Simulation summary

We ran r2SCAN on C15 Mo₂Zr and found that its cell volume per atom is 18.2 Å^3/atom. Experiment gives Mo2Zr (Fd-3m) a volume of 17.92 Å³/atom (diffraction). We ran SevenNet-0 (machine-learned potential) on CaZnC2O6 in R-3 and found that its cell volume per atom is 11.2 Å^3/atom. When monoclinic Pd₂PtCoSi₄ in Pm (+2% uniaxial strain along [010]) is calculated with PBEsol, the cell volume per atom is 13.9 Å^3/atom. We ran PBE on monoclinic CSi₇ in Cm and found that its cell volume per atom is 17.6 Å^3/atom. When rhombohedral TiHfC in R3m is calculated with MACE-MPA-0 (machine-learned potential), the cell volume per atom is 14.7 Å^3/atom. When trigonal HgCd₃SeSTe₂ in P3m1 is calculated with Stillinger-Weber (force field), the cell volume per atom is 29.9 Å^3/atom. When Pd3Ru2NiSi3 in Pm is calculated with vdW-DF-C09, the cell volume per atom is 13.4 Å^3/atom. We ran PBEsol on monoclinic GaIn₂B₃N₆ in Cm and found that its cell volume per atom is 9.5 Å^3/atom. When cubic GaSb in Pm-3m is calculated with r2SCAN, the cell volume per atom is 22.8 Å^3/atom. We ran r2SCAN on tetragonal CdCu₂GeSe₄ in I-42m and found that its cell volume per atom is 23.1 Å^3/atom. When rhombohedral HfSrCO in R3m is calculated with PBE, the cell volume per atom is 15.2 Å^3/atom. We ran LDA on wurtzite InP in P6₃mc (+2.4% uniaxial strain along [0001]) and found that its cell volume per atom is 25.2 Å^3/atom. In experiments on unstrained InP (F-43m), the volume is 25.41 Å³/atom (diffraction). When trigonal Al₄In₂NSb₅ in P3m1 is calculated with MACE-MPA-0 (machine-learned potential), the cell volume per atom is 28.6 Å^3/atom. When cubic NaSb in Fm-3m is calculated with PBEsol, the cell volume per atom is 29.1 Å^3/atom. When NaSb (P21/c) is measured, the volume is 29.80 Å³/atom (diffraction). We ran PBE on rhombohedral Ni₇Nb₂Ta₄ in R-3m and found that its cell volume per atom is 13.9 Å^3/atom. When trigonal Lu₂O₂Se in P-3m1 is calculated with WC, the cell volume per atom is 16.0 Å^3/atom.